Fe2Al3Ga in C2 / GGA-PBEsol / bulk modulus: 158 GPa
CrB-type GeY / PET-OMAD-S (machine-learned potential) / bulk modulus: 81 GPa
Cu2GaLa in R-3m / GGA-PBEsol / bulk modulus: 82 GPa
BaCaSn2Te4 in P2/m / PET-OMAD-S (machine-learned potential) / bulk modulus: 41 GPa
Hg3MgS4 in P-43m / GGA-PBEsol / bulk modulus: 59 GPa
Ti2MoAu in Fm-3m / GGA-PBEsol / bulk modulus: 185 GPa
AgCuGeTe4Zn in I-4 / PET-MAD-S 1.6 (machine-learned potential) / bulk modulus: 48 GPa
EuGe2Ir in R-3m / GGA-PBEsol / bulk modulus: 99 GPa
AgPtTi2 in P4/mmm / GGA-PBEsol / bulk modulus: 170 GPa
LaTaTe4 in Cmc21 / MACE-MPA-0 (machine-learned potential) / bulk modulus: 38 GPa
AlCuTi in Imma / EAM (force field) / bulk modulus: 91 GPa
Ag4Mg3Ti in P4/mmm / MACE-MPA-0 (machine-learned potential) / bulk modulus: 63 GPa
Ag2SrZn2Zr in P-3m1 / GGA-PBEsol / bulk modulus: 63 GPa
MnNi2Pt9 in P-3m1 / MACE-MPA-0 (machine-learned potential) / bulk modulus: 236 GPa
MgCdZn2Se2S2 in C2 / CAM-B3LYP / bulk modulus: 63 GPa
Br3Ca3P in Pm-3m / PET-MAD-S 1.6 (machine-learned potential) / bulk modulus: 38 GPa
fcc lanthanum metal in Fm-3m / GGA-PBEsol / bulk modulus: 27 GPa; vs measured: bulk modulus = 24.8 GPa (fcc)
Cu2InGaSe3S in P1 / HISS / bulk modulus: 68 GPa
Si2Ta3Ti in Fmm2 / PET-OMat-S (machine-learned potential) / bulk modulus: 194 GPa
Sn2TaV in I4mm / PET-OMAD-S (machine-learned potential) / bulk modulus: 97 GPa
Al2Cr3Fe2Re in Fmmm / r²SCAN / bulk modulus: 249 GPa
carbon dioxide (CO2) in P43212 / PET-OMAD-S (machine-learned potential) / bulk modulus: 133 GPa; vs measured: CO2 (Pa-3): bulk modulus = 8 GPa (from measured speeds of sound)
Mo3Nb2 in C2/m / GGA-PBEsol / bulk modulus: 241 GPa
ZrScRh10 in C2/m / GGA-PBEsol / bulk modulus: 242 GPa
AlGaNa2S4 in I-4 / PET-OMAD-S (machine-learned potential) / bulk modulus: 35 GPa
Be2Cd2HgSe5 in R3m / GGA-PBEsol / bulk modulus: 57 GPa
NVW in P2/m / GGA-PBEsol / bulk modulus: 315 GPa
Ag5Nb in P4/mmm / GGA-PBEsol / bulk modulus: 134 GPa
FrHgLiSeTe in C2221 / GGA-PBEsol / bulk modulus: 22 GPa
In5La2Rh4Zn in Cmmm / PET-OMat-S (machine-learned potential) / bulk modulus: 92 GPa
MoWV8 in P-1 / PET-OMat-S (machine-learned potential) / bulk modulus: 185 GPa
Ge6HfTaTi in P2 / GGA-PBEsol / bulk modulus: 141 GPa